First-principles data

r2SCAN predicts that Mg2SnGeP4 (No. 82) has a calculated smallest direct gap of 1.90 eV. HSE06 gives CaLaMgTaO6 (No. 7) a calculated smallest direct gap of 5.97 eV, a calculated SOC-corrected band gap of 5.90 eV, a density of 6.47 g/cm³ and an E_hull (compound itself excluded from the hull) of -16 meV per atom. HSE06 predicts that NaLuCl4 (Pbcn) has a calculated smallest direct gap of 6.62 eV, a calculated SOC-corrected band gap of 6.56 eV, a density of 3.35 g/cm³ and an E_hull (compound itself excluded from the hull) of 5 meV per atom. HSE06 predicts that AlSiCN (No. 31) has a calculated smallest direct gap of 4.75 eV. HSE06 gives In2Ti2O7 (C2/m) a calculated smallest direct gap of 4.86 eV. HSE06 gives AgIn3Sb2Te2 (P-4m2) a calculated smallest direct gap of 0.45 eV. HSE06 gives InGaSe3 (No. 169) a calculated smallest direct gap of 2.33 eV and a calculated SOC-corrected band gap of 2.22 eV. HSE06 predicts that half-Heusler TiNiSn has a calculated smallest direct gap of 1.59 eV and a calculated SOC-corrected band gap of 0.60 eV. HSE06 predicts that NdAsO4 (No. 14) (remark: 4f levels left out) has a calculated smallest direct gap of 6.29 eV. r2SCAN+U predicts that Cs4FeMo3O12 (No. 9) has a calculated smallest direct gap of 2.27 eV and a calculated SOC-corrected band gap of 2.26 eV. HSE06 gives PbGeO3 (No. 148) a calculated smallest direct gap of 4.09 eV. HSE06 predicts that G-type La2Si2O7 has a calculated smallest direct gap of 6.94 eV. HSE06 gives HgHfS2 (R-3m) a calculated smallest direct gap of 0.69 eV. HSE06 predicts that HgCd3S4 (Pmn21) has a calculated smallest direct gap of 1.72 eV, a density of 5.40 g/cm³ and an E_hull (compound itself excluded from the hull) of 2 meV per atom. HSE06 gives LaPrS3 (No. 62) (remark: 4f levels left out) a calculated smallest direct gap of 1.63 eV. HSE06 gives Ba3Ge2B6O16 (P-1) a calculated smallest direct gap of 6.43 eV. HSE06 gives Cs2LiLa(BO3)2 (No. 57) a calculated smallest direct gap of 6.09 eV and a calculated SOC-corrected band gap of 6.09 eV. HSE06 predicts that BaZnOSe (No. 186) has a calculated smallest direct gap of 3.07 eV. HSE06 gives Li2HfP2 (No. 115) a calculated smallest direct gap of 1.72 eV and a calculated SOC-corrected band gap of 1.03 eV. As measured, SrRu2O6 (P-31m) has a band gap of 0.4 eV (single crystal, 10 K, Ru L3 RIXS). HSE06 predicts that SrRu2O6 (P-31m) has a calculated smallest direct gap of 2.48 eV and a calculated SOC-corrected band gap of 2.32 eV. As measured, Mg2P2O7 (monoclinic, P21/c) has a density of 3.058 g/cm³. HSE06 predicts that thortveitite-type Mg2P2O7 has a calculated smallest direct gap of 7.76 eV, a density of 3.14 g/cm³ and an E_hull (compound itself excluded from the hull) of 6 meV per atom. In experiments on LaGaO3 (Pnma), the band gap is 4.4 eV. In experiments on LaGaO3 (orthorhombic perovskite, Pnma), the band gap is 4.4 eV. HSE06 predicts that rhombohedral LaGaO3 has a calculated smallest direct gap of 5.60 eV and a calculated SOC-corrected band gap of 5.47 eV. When Li2O2 (P63/mmc) is measured, the optical gap is 3.0 eV (powder, 295 K, UV/Vis diffuse reflectance) and the density is 2.3 g/cm³. HSE06 predicts that hexagonal Li2O2 has a calculated smallest direct gap of 4.69 eV, a density of 2.38 g/cm³ and an E_hull (compound itself excluded from the hull) of -5 meV per atom. HSE06 predicts that Ba2Ge2Te5 (No. 33) has a calculated smallest direct gap of 1.43 eV and a calculated SOC-corrected band gap of 1.30 eV.